DFT results

Q: What does r2SCAN give for YRu2Ga2B [P4/mmm]?
A: The unit cell dimension a is 4.158 Å, the unit cell dimension c is 5.410 Å, the crystal density is 7.833 g/cm3 and the mean nearest-neighbour (NN) spacing is 2.314 Å.

Task: estimate the r2SCAN result for body-centered cubic Mo.
Answer: DOS within ~0.2 eV of E<sub>F</sub> 0.570 states/eV per atom, avg. Fermi velocity v<sub>F</sub> 8.263 10⁵ m/s, free-carrier plasma energy averaged over all directions 8.665 eV and bulk resistivity × MFP, directional mean 6.246 10⁻¹⁶ Ω m²
In the lab, Mo (Im-3m) shows a plasma energy of 7.5 eV. In the lab, Mo (Im-3m) shows a product of resistivity and mean free path of 7.7 10⁻¹⁶ Ω m² (film, 295 K, by Fuchs' model, Fuchs-Sondheimer fit of resistivity against thickness).

Task: estimate the r2SCAN result for B<sub>5</sub>P<sub>3</sub>Sb<sub>2</sub> [No. 160] (+3% biaxial strain in the (0001) plane, other dimensions held) (remark: without LO-TO splitting).
Answer: highest optical phonon frequency at Γ 773 cm-1

Task: estimate the GW (G₀W₀@PBEsol) result for TlCdRhCl<sub>6</sub> [No. 149] (+0.5% biaxial strain in the (10-10) plane).
Answer: calculated E<sub>gap</sub> 3.23 eV

Q: What does PBEsol give for CuScAl4O8 [R3m]?
A: The Voigt–Reuss–Hill shear modulus is 82.76 GPa, the isotropic Young's modulus in the Voigt–Reuss–Hill (VRH) scheme is 216.4 GPa, the stiffness matrix element C11 is 306.8 GPa, the stiffness matrix element C12 is 117.0 GPa and the stiffness matrix element C13 is 117.3 GPa.

Task: estimate the SevenNet-l3i5 (machine-learned potential) result for CsNaK2I4 [P2/m] (remark: without LO-TO splitting).
Answer: highest optical phonon frequency at Γ 116 cm-1

Q: What does HSE06 give for TiNbIn<sub>2</sub> [No. 123]?
A: The DOS within ~0.2 eV of E<sub>F</sub> is 0.363 states/eV per atom and the avg. Fermi velocity v<sub>F</sub> is 6.145 10⁵ m/s.

Q: What does HSE06+D3(BJ) give for RhPCl<sub>2</sub> [No. 156]?
A: The calculated E<sub>gap</sub> is 2.98 eV.

Task: estimate the MACE-MPA-0 (machine-learned potential) result for ZrZn<sub>6</sub> [No. 225].
Answer: softest optical mode frequency at q = 0 (negative if unstable) 49.38 cm-1

Q: What does RS-DDH give for 4H-SiC [No. 186] (+3% shear strain between [0001] and [1-100])?
A: The calculated E<sub>gap</sub> is 3.10 eV.
Experiment gives unstrained SiC (4H, P63mc) a band gap of 3.2 eV (scanning tunnelling spectroscopy).

Task: estimate the PBEsol result for CaLa2ZrO6 [R3] (on the lattice of SrLa2ZrO6).
Answer: mean nearest-neighbour (NN) spacing 2.210 Å and ⟨d<sub>NN</sub>⟩ (Ca site, 6-fold coordination) 2.402 Å

Task: estimate the PBEsol result for IrCuAl<sub>2</sub> [No. 123] (remark: without LO-TO splitting).
Answer: highest optical phonon frequency at Γ 398 cm-1